{"formula": "Ca2Ge", "sg": "Fm-3m", "xc": "r²SCAN", "bulk modulus [GPa]": 38}
{"formula": "Cu6Hg3As4S12", "sg": "#146", "case": "(3-2-12) surface plane", "xc": "r²SCAN", "remark": "may be polar", "surface energy [J/m²]": 0.39}
{"formula": "CsSrDySe3", "sg": "#14", "xc": "r²SCAN", "bulk modulus [GPa]": 37}
{"formula": "HgAl2SiO6", "sg": "#14", "xc": "r²SCAN", "volume [Å³ per atom]": 10.8}
{"formula": "Ni5Al2O8", "sg": "#71", "xc": "r2SCAN+U", "remark": "the magnetic order is undecided", "largest atomic moment [μB]": 1.73, "magnetisation [T]": 0.17, "lead of parallel spins over the best other order [meV per magnetic atom]": -93}
{"formula": "rhombohedral BaTiO3", "sg": "#160", "xc": "the study of doping limits (r2SCAN, against HSE06's band edges)", "p-type doping limit above the valence-band top [eV]": 1.06, "n-type doping limit below the conduction-band bottom [eV]": -0.58}
{"formula": "Ir", "sg": "#223", "xc": "r²SCAN", "magnetic moment [μB per atom]": 0.00}
{"formula": "RbSiF5", "sg": "P21/c", "xc": "r2SCAN+rVV10", "volume [Å³ per atom]": 13.6}
{"formula": "KTi2As2O", "sg": "#140", "xc": "r²SCAN", "density [g/cm³]": 4.08, "energy above competing phases [meV/atom]": 5, "cohesive energy [eV/atom]": 4.68, "states at Fermi level [per eV per atom]": 0.46}
{"formula": "ZrNiSiTe", "sg": "#129", "xc": "r²SCAN", "formation energy [eV per atom]": -0.52}
{"formula": "GaReO5", "sg": "#19", "xc": "r²SCAN", "volume [Å³ per atom]": 16.6}
{"formula": "Y4Cu2Te3", "sg": "#164", "xc": "r²SCAN", "bulk modulus [GPa]": 65}
{"formula": "CuMg4O5", "sg": "Pnnm", "case": "(150) surface", "xc": "r2SCAN+U", "ionization energy [eV]": 4.79}
{"formula": "Nb4FeOs3Sb4", "sg": "#215", "xc": "r²SCAN", "formation energy [eV per atom]": -0.34}
{"formula": "SrPtSb", "sg": "#187", "case": "(11-22) surface plane", "xc": "r²SCAN", "surface energy [J/m²]": 0.77}
{"formula": "BiSbClF7", "sg": "P-1", "xc": "HSE", "calculated band gap [eV]": 5.26}
{"formula": "Cu5O3", "sg": "P-3m1", "xc": "r²SCAN", "formation energy [eV per atom]": -0.47}
{"formula": "Li4Mg2SiTe2", "sg": "#164", "xc": "r²SCAN", "magnetic moment [μB per atom]": 0.00}
{"formula": "Hg2AlBr5", "sg": "P21", "case": "neutral Hg vacancy, Hg-rich", "xc": "r2SCAN+rVV10", "formation energy [eV]": 0.75}
{"formula": "MgGa2Te4", "sg": "Pc", "xc": "r²SCAN", "magnetic moment [μB per atom]": 0.00}
{"formula": "MgZnTe2", "sg": "I-42d", "case": "interstitial H", "xc": "the study of a defect in HSE06 (with r2SCAN's lattice and size correction)", "defect's donor level by HSE06, below the conduction-band bottom [eV]": 1.41, "defect's acceptor level by HSE06, above the valence-band top [eV]": 1.32, "defect's deepest level by HSE06, from the nearer band edge [eV]": 1.32, "formation energy of interstitial H⁺ at the valence-band top, from H2 gas, by HSE06 [eV]": 0.79}
{"formula": "Ag2CdSiS4", "sg": "I-4", "xc": "HSE", "calculated band gap [eV]": 2.43, "measured": "Ag2CdSiS4 (Pmn21): band gap = 2.56 eV (powder, diffuse reflectance)"}
{"formula": "Y7Sc4ReN12", "sg": "#156", "xc": "r2SCANh", "density [g/cm³]": 6.17, "energy above competing phases [meV/atom]": 98}
{"formula": "Cd3(BO3)N", "sg": "#160", "xc": "DD-r2SCANH with spin-orbit coupling", "calculated band gap [eV]": 1.93}